Crystal; Space group; Case; Method; Remark; Result; measured
orthorhombic zinc metasilicate (ZnSiO₃); Imm2; +1.2% uniaxial strain along [100]; DFT (PBEsol); -; V/N 9 Å^3/atom; unstrained ZnSiO3 (C2/c): volume 11.05 Å³/atom (diffraction)
monoclinic BST50 (BaSrTi₂O₆); Cm; +1.5% biaxial strain in the (001) plane; DFT (PBEsol); -; "maximum first-shell O–neighbour separation r_max 2.136 angstrom; perpendicular strain ε⊥ along the (001) normal -1.258 %"; -
rhombohedral Al₂InGaO₆; R3; at 6 GPa; PET-OMAD-S (machine-learned potential); -; V/N 10 Å^3/atom; -
monoclinic CuCrHfSe₄; P2/m; -2% uniaxial strain along [001]; PET-OMat-S (machine-learned potential); -; V/N 21 Å^3/atom; -
monoclinic ZrTiNb₂N₄; C2/m; +1% uniaxial strain along [100]; DFT (PBE); -; V/N 11 Å^3/atom; -
tetragonal CuSn₃O₄; P4mm; +1.5% biaxial strain in the (100) plane; DFT-LDA; -; V/N 16 Å^3/atom; -
orthorhombic B₃As₂Sb; Imm2; on the lattice of B3P2Sb; PET-MAD-S 1.6 (machine-learned potential); -; "Voigt–Reuss–Hill shear modulus 122.6 GPa; polycrystalline Young's modulus (Hill) 304.1 GPa; isotropic Poisson ratio (VRH) 0.241; polycrystalline P-wave velocity 7.587 km s⁻¹; transverse wave speed cT in a polycrystalline solid 4.434 km s⁻¹; elastic-constant Debye temperature TD 614.9 K"; -
orthorhombic GaAlNAs; Pmm2; -; r2SCAN meta-GGA; -; V/N 16 Å^3/atom; -
tetragonal HfZrGe₂O₈; I-4; -; MACE-MPA-0 (machine-learned potential); -; "Voigt–Reuss–Hill shear modulus 90.43 GPa; polycrystalline Young's modulus (Hill) 237.3 GPa; stiffness matrix element C11 388.7 GPa; stiffness matrix element C12 148.2 GPa; stiffness matrix element C13 135.1 GPa; stiffness matrix element C33 297.1 GPa"; -
orthorhombic TaNbSe₅; Pmm2; -; DFT (PBE); doubtful: it relaxed to a cell whose proportions differ from the given one's by over 8%; E_form -0.5 eV atom⁻¹; -
γ-Ag₅Zn₈; -; +1.5% uniaxial strain along [111]; DFT (PBEsol); -; "a 9.238 angstrom; mass density 8.953 g/cc; mean distance to the closest neighbouring atom 2.629 angstrom; minimum first-shell distance around Zn 2.606 angstrom; maximum first-shell Zn–neighbour separation r_max 2.969 angstrom; mean ε_trans -0.573 %"; unstrained Ag5Zn8 (D8_2, I-43m): a = 9.351 Å
rhombohedral SbAlSe₂Te; R3m; -; PBE+D3(BJ); -; V/N 25 Å^3/atom; -
tetragonal RuRhTi₂; P4/mmm; -; PET-OMat-S (machine-learned potential); -; V/N 15 Å^3/atom; -
zinc-blende indium(III) nitride; -; -; r2SCAN meta-GGA; -; "transverse wave speed cT in a polycrystalline solid 2.836 km s⁻¹; elastic-constant Debye temperature TD 378.6 K"; InN (P63mc): Debye temperature 660 K (calorimetric, fit over narrow temperature range, heat capacity Debye fit)
WC-type tantalum monocarbide; P-6m2; -; PET-MAD-S 1.6 (machine-learned potential); -; lowest ω_opt(Γ) (< 0 if imaginary) 429.3 1/cm; -
monoclinic silver orthophosphate (Ag₃PO₄); C2/c; +2% biaxial strain in the (010) plane, other dimensions held; DFT (PBE); -; "mean distance to the closest neighbouring atom 1.829 angstrom; minimum first-shell distance around P 1.560 angstrom; maximum first-shell P–neighbour separation r_max 1.581 angstrom"; -